Calculated properties

Within r2SCAN+rVV10, Y4BiSb2As (space group P2/m, No. 10) is found to have a shear modulus of 43.1 GPa, a Young's modulus of 107 GPa, a Poisson ratio of 0.24, a density of 6.40 g/cm³, a hydrostatic bulk modulus of 68.0 GPa and a universal anisotropy index of 0.94. La3SbO3 (space group C2/m, No. 12) was studied in r²SCAN, where its shear modulus equals 35.7 GPa, its Young's modulus equals 94.0 GPa, its Poisson ratio equals 0.32, its density equals 6.26 g/cm³, its hydrostatic bulk modulus equals 84.7 GPa and its universal anisotropy index equals 0.16. CaLa3P4 (space group Pm-3m, No. 221) was studied in r2SCAN+rVV10, where its shear modulus equals 33.4 GPa, its Young's modulus equals 86.5 GPa, its Poisson ratio equals 0.30, its density equals 4.46 g/cm³, its hydrostatic bulk modulus equals 71.0 GPa and its universal anisotropy index equals 0.97. C12H28Br12Cu6N4Pb (space group R-3, No. 148) was studied in r2SCAN+rVV10, where its shear modulus equals 8.1 GPa, its Young's modulus equals 21.7 GPa, its Poisson ratio equals 0.34, its density equals 3.63 g/cm³, its hydrostatic bulk modulus equals 23.0 GPa and its universal anisotropy index equals 0.81. Within r2SCAN+rVV10, C8H5KO4 (space group Pca21) is found to have a shear modulus of 6.3 GPa, a Young's modulus of 16.6 GPa, a Poisson ratio of 0.32, a density of 1.73 g/cm³, a hydrostatic bulk modulus of 15.3 GPa and a universal anisotropy index of 0.84. η-carbide-type Ti4Ir2O was studied in r²SCAN, where its shear modulus equals 92.2 GPa, its Young's modulus equals 243 GPa, its Poisson ratio equals 0.32, its density equals 10 g/cm³, its hydrostatic bulk modulus equals 221 GPa and its universal anisotropy index equals 0.14. When it is measured, the bulk modulus is 251.8 GPa. Within r2SCAN+rVV10, C14H14Mn2N2O16P2 (space group P-1) is found to have a shear modulus of 12.5 GPa, a Young's modulus of 33.8 GPa, a Poisson ratio of 0.35, a density of 2.17 g/cm³, a hydrostatic bulk modulus of 34.1 GPa and a universal anisotropy index of 16. Mg4IrPdSi2 (space group P-6m2) was studied in r²SCAN, where its shear modulus equals 68.9 GPa, its Young's modulus equals 169 GPa, its Poisson ratio equals 0.23, its density equals 5.58 g/cm³, its hydrostatic bulk modulus equals 97.6 GPa and its universal anisotropy index equals 0.27. Within r2SCAN+rVV10, Ag2InGaTe4 (space group I-42m, No. 121) is found to have a shear modulus of 14.8 GPa, a Young's modulus of 40.2 GPa, a Poisson ratio of 0.36, a density of 5.96 g/cm³, a hydrostatic bulk modulus of 47.2 GPa and a universal anisotropy index of 0.86. Within r2SCAN+rVV10, indium(III) telluride (space group I4_1md, No. 109) is found to have a shear modulus of 7.4 GPa, a Young's modulus of 19.0 GPa, a Poisson ratio of 0.29, a density of 5.03 g/cm³, a hydrostatic bulk modulus of 14.7 GPa and a universal anisotropy index of 4.6. Measurements on In2Te3 (cubic, F-43m) find a density of 5.75 g/cm³ (298 K). eta-carbide-type Ti3Cu3O was studied in r²SCAN, where its shear modulus equals 82.4 GPa, its Young's modulus equals 212 GPa, its Poisson ratio equals 0.29, its density equals 6.68 g/cm³, its hydrostatic bulk modulus equals 167 GPa and its universal anisotropy index equals 0.09. Within r²SCAN, Sr3Al2Si4 (space group C2/m, No. 12) is found to have a shear modulus of 41.4 GPa, a Young's modulus of 100 GPa, a Poisson ratio of 0.21, a density of 3.29 g/cm³, a hydrostatic bulk modulus of 54.8 GPa and a universal anisotropy index of 0.21.